Within optB88-vdW, zinc silicon nitride (R3m) is found to have an energy of formation of -0.60 eV per atom.
cubic perovskite cesium cadmium fluoride (Pm-3m) (+3.6% strain along [001], no Poisson relaxation) was studied in CHGNet 0.3.0+D3(BJ) (machine-learned potential), where its energy relative to the unstrained cell equals 5.899 meV/atom and its uniaxial stress, positive in tension equals 2.578 GPa.
wurtzite GaN (P63mc) was studied in PBEsol, where its lattice constant a equals 3.183 Å, its lattice constant c equals 5.185 Å, its density equals 6.113 g/cm³, its mean distance to the nearest neighbour equals 1.946 Å, its shortest distance from Ga to its first shell of neighbours equals 1.946 Å and its longest distance from Ga to its first shell of neighbours equals 1.953 Å. In experiments on GaN (P63mc), a = 3.189, c = 5.186 Å (wurtzite, single crystal, 5e+19 carriers per cm³, 298 K, high-pressure grown platelets) and the density is 6.1 g/cm³ (hexagonal, 293 K).
Within LDA, FeMn<sub>2</sub>Te<sub>3</sub> (R32) (ε<sub>biax</sub> = -1.5% in the (0001) plane) is found to have a density of states within about 0.4 eV of the Fermi level of 1.154 states/eV per atom, a spin polarisation near the Fermi level of -43.83 % and a largest spin moment on one atom of 3.413 μB.
CaBaNI (Pmm2) (at p = 4 GPa) was studied in PBEsol, where its longest distance from N to its first shell of neighbours equals 2.464 Å and its change in volume equals -10.24 %.
titanium phosphide (Fm-3m) was studied in PBEsol, where its density of states within about 0.2 eV of the Fermi level equals 0.622 states/eV per atom, its mean Fermi velocity equals 5.264 10⁵ m/s, its shear modulus (Hill average) equals 88.95 GPa, its Young's modulus (Hill average) equals 222.5 GPa, its elastic constant C11 equals 362.7 GPa and its elastic constant C12 equals 41.58 GPa.
gallium arsenide (at p = 3 GPa) was studied in GW (G0W0 from PBE), where its calculated smallest direct gap equals 1.350 eV. When GaAs (sphalerite, F-43m) at ambient pressure is measured, the band gap is 1.43 eV (at Γ).
Within r2SCAN, Hf2TiTaSi4 (Pmmm) (at 12 GPa) is found to have a density of states within about 0.2 eV of the Fermi level of 0.443 states/eV per atom.
Within r2SCAN, Ga<sub>5</sub>BN<sub>4</sub>Sb<sub>2</sub> (P3m1) is found to have a density of 5.920 g/cm³, a mean distance to the nearest neighbour of 1.968 Å, a lattice constant a of 3.246 Å, a lattice constant c of 20.25 Å and a mean distance from the Sb site to its first shell of neighbours of 2.723 Å.
CdPbSSe (P3m1) (uniaxially strained by +0.5% along [11-20]) was studied in PBE (remark: doubtful), where its mean electron mass equals 0.28 electron masses.
Within rigid-ion Morse (force field), SnSi<sub>3</sub>O<sub>8</sub> (C2) is found to have a volume of 14.8 Å³ per atom.
Within GW (G0W0 from PBE), lithium fluoride (at p = 6 GPa) is found to have a calculated band gap of 14.29 eV. When LiF (NaCl structure, Fm-3m) at ambient pressure is measured, the band gap is 13.6 eV.
Within PBE, SnSi<sub>3</sub>C<sub>2</sub>Ge<sub>2</sub> (Pmm2) (uniaxially strained by -1.5% along [010]) is found to have a density of states within about 0.2 eV of the Fermi level of 0.350 states/eV per atom.
Within TPSS, 1T-niobium diselenide (P-3m1) is found to have a calculated band gap of 0.00 eV. When NbSe2 (trigonal prismatic polymorph) is measured, the band gap is 0 eV (a metal, no gap).
vacancy-ordered double perovskite cesium hexachlorostannate (+2.4% strain along [001], no Poisson relaxation) was studied in r2SCAN+D3(BJ), where its energy relative to the unstrained cell equals 0.685 meV/atom and its uniaxial stress, positive in tension equals 0.480 GPa.
Fe<sub>3</sub>ReN (Pm-3m) was studied in MACE-MPA-0 (machine-learned potential), where its bulk modulus equals 194 GPa.
Within MACE-MPA-0 (machine-learned potential), YScO3 (P3m1) is found to have a volume of 12.7 Å³ per atom.
In4AsN3 (P-43m) (+1.5% uniaxial strain along [111]) was studied in GFN1-xTB (tight binding), where its lowest optical phonon at the zone centre (negative if imaginary) equals 47.61 cm⁻¹.
Within r2SCAN, hexagonal close-packed yttrium (ε<sub>biax</sub> = +1.2% in the (0001) plane) is found to have a volume of 34.1 Å³ per atom. Experiment gives unstrained Y (P63/mmc) a volume of 33.18 Å³/atom (diffraction).
Within PBEsol, GeSi<sub>9</sub>C<sub>2</sub> (Cm) is found to have a calculated band gap of 0.00 eV.
Within r2SCAN, AlCuAsCl (R3m) (ε<sub>biax</sub> = -2.4% in the (0001) plane) is found to have a calculated band gap of 1.40 eV.
TaGaBa<sub>2</sub>O<sub>6</sub> (P4/mmm) (ε<sub>biax</sub> = +1.2% in the (100) plane) was studied in MACE-MPA-0 (machine-learned potential) (remark: without LO-TO splitting), where its top optical phonon equals 660 cm⁻¹.
Within PET-MAD-S 1.6 (machine-learned potential), TiVC<sub>2</sub> (P4/mmm) is found to have a volume of 9.6 Å³ per atom.
NbTiCN (P4/mmm) was studied in WC, where its energy of formation equals -1.36 eV per atom.
KLaHf2O6 (Amm2) (started as Amm2) was studied in MACE-MPA-0 (machine-learned potential), where its volume equals 14.1 Å³ per atom.
MgZnO2 (R-3m) (-2% biaxial strain in the (0001) plane) was studied in PBE, where its lowest optical phonon at the zone centre (negative if imaginary) equals 160.3 cm⁻¹, its mean electronic relative permittivity equals 3.997, its long-wavelength refractive index (mean over directions) equals 1.999 and its birefringence (extraordinary less ordinary index) equals 0.005.
Within PBE, Nb<sub>2</sub>TaC<sub>3</sub> (P-3m1) (uniaxially strained by +3.6% along [0001]) is found to have a volume of 11.5 Å³ per atom.
Ga<sub>4</sub>PBi<sub>2</sub>Sb (I-42m) was studied in PBE+D3, where its lowest optical phonon at the zone centre (negative if imaginary) equals 45.33 cm⁻¹.
Ni<sub>9</sub>PdFeMn (Amm2) was studied in PBEsol, where its net moment equals 0.96 μB per atom.
Within r2SCAN+rVV10, GeSb2S4 (R3m) (+0.5% uniaxial strain along [0001]) (remark: doubtful: the gap is so narrow that the bands may be inverted) is found to have a hole mass (harmonic mean over directions) of 1.413 m_e.
Zn<sub>2</sub>SSe (P-4m2) (ε<sub>biax</sub> = +1.5% in the (001) plane) was studied in PBE, where its lattice constant a equals 4.013 Å, its lattice constant c equals 5.493 Å, its density equals 4.538 g/cm³, its mean distance to the nearest neighbour equals 2.412 Å, its shortest distance from Se to its first shell of neighbours equals 2.473 Å and its longest distance from Se to its first shell of neighbours equals 2.473 Å.
ZnCoSi<sub>2</sub>As<sub>2</sub> (R3m) was studied in AM05 (remark: doubtful: it includes the strain energy of another functional's geometry), where its energy of formation equals 0.03 eV per atom.